Calculations on CuIMnTe (I2$_1$2$_1$2$_1$) with HSE yield a computed min. direct gap of 2.57 eV and a mass per unit volume of 5.03 g cm⁻³.
With r²SCAN, we obtain for B$_3$GdO$_6$ (P2$_1$) a computed min. direct gap of 4.26 eV.
Calculations on double perovskite Ba$_2$NbO$_6$Sc (Fm-3m) with HSE yield a computed min. direct gap of 4.23 eV.
Calculations on AgF$_6$FePd (Pmma) with r²SCAN+U yield a computed min. direct gap of 1.33 eV.
Calculations on Ag$_5$Cl$_9$Sn$_2$ (I4/mmm) with HSE yield a computed min. direct gap of 1.87 eV.
Calculations on B$_2$P$_6$Ru (P1) with HSE yield a computed min. direct gap of 2.06 eV.
Measurements on Ag3AsO4 (P-43n) find a band gap of 1.55 eV (powder, diffuse reflectance). With r²SCAN, we obtain for Ag$_3$AsO$_4$ (P-43n) a computed min. direct gap of 0.20 eV.
With HSE, we obtain for vacancy-ordered double perovskite Br$_6$Rb$_2$Ti a computed min. direct gap of 2.63 eV.
With HSE, we obtain for Tl2PtF6 (P-3m1) a computed min. direct gap of 4.12 eV.
Calculations on Al$_2$EuO$_6$Y (Pmn2$_1$) with r²SCAN yield a computed min. direct gap of 0.59 eV.
With HSE, we obtain for Ba$_2$O$_6$Sr (Immm) a computed min. direct gap of 3.90 eV, a mass per unit volume of 5.39 g cm⁻³ and an E$_{hull}$ (compound itself excluded from the hull) of 19 meV/atom.
With HSE, we obtain for La4Cu2O4Se3 (R-3m) a computed min. direct gap of 2.28 eV.
Calculations on CaNScTe (P4/nmm) with HSE yield a computed min. direct gap of 2.19 eV, a mass per unit volume of 4.28 g cm⁻³ and an E$_{hull}$ (compound itself excluded from the hull) of 394 meV/atom.
With HSE, we obtain for AcI3 (P63/m) a computed min. direct gap of 3.73 eV.
With HSE, we obtain for GeSe$_3$SrTh$_2$ (Cc) a computed min. direct gap of 0.77 eV.
With HSE, we obtain for BeLiP (P4/nmm) a computed min. direct gap of 2.23 eV.
Calculations on Ba$_2$P$_2$Zn (Ibam) with r²SCAN yield a computed min. direct gap of 1.07 eV.
With HSE, we obtain for Ba$_4$OP$_2$ (I4/mmm) a computed min. direct gap of 1.28 eV.
Calculations on BaBe$_2$P$_2$ (I4/mmm) with HSE yield a computed min. direct gap of 0.90 eV.
Calculations on I$_5$K$_3$ (P4/mmm) with r²SCAN+rVV10 yield a computed min. direct gap of 2.18 eV.
Calculations on ordered CsGe$_{0.5}$Si$_{0.5}$ (C2/c) with HSE yield a computed min. direct gap of 1.96 eV.
Calculations on Cd3O(OH)4 (P-3m1) with HSE yield a computed min. direct gap of 2.43 eV.
With HSEsol, we obtain for AuKS$_2$ (Pmmm) a computed min. direct gap of 1.92 eV, a mass per unit volume of 4.86 g cm⁻³ and an E$_{hull}$ (compound itself excluded from the hull) of 26 meV/atom.
Calculations on Cl$_4$CrRb$_2$ (P2$_1$/c) with r²SCAN+rVV10 yield a computed min. direct gap of 2.00 eV.